Computed values

SrCa3O4 (Pm-3m); r2SCANh; net magnetic moment 0.00 μB/atom
pyrochlore Y2Ti2O7 (Fd-3m), (111) surface; r²SCAN (remark: may be polar); surface energy 1.45 J/m2
K3GaF6 (Fm-3m); r2SCAN+rVV10; volume 16.1 Å³/atom; vs observed: volume = 16.26 Å³/atom (diffraction)
Ti3TlC (Pm-3m); r²SCAN; shear modulus 81 GPa; Young's modulus 208 GPa
LaIrSn (P-62m), (20-21) surface; r²SCAN; surface energy 1.11 J/m2
Hf5AgSn3 (P63/mcm); r²SCAN; formation energy -0.36 eV/atom
stillwellite-type SrBPO5; evGW0; computed band gap 9.29 eV
Bi10Se3 (R-3m); HSE; computed band gap 0.00 eV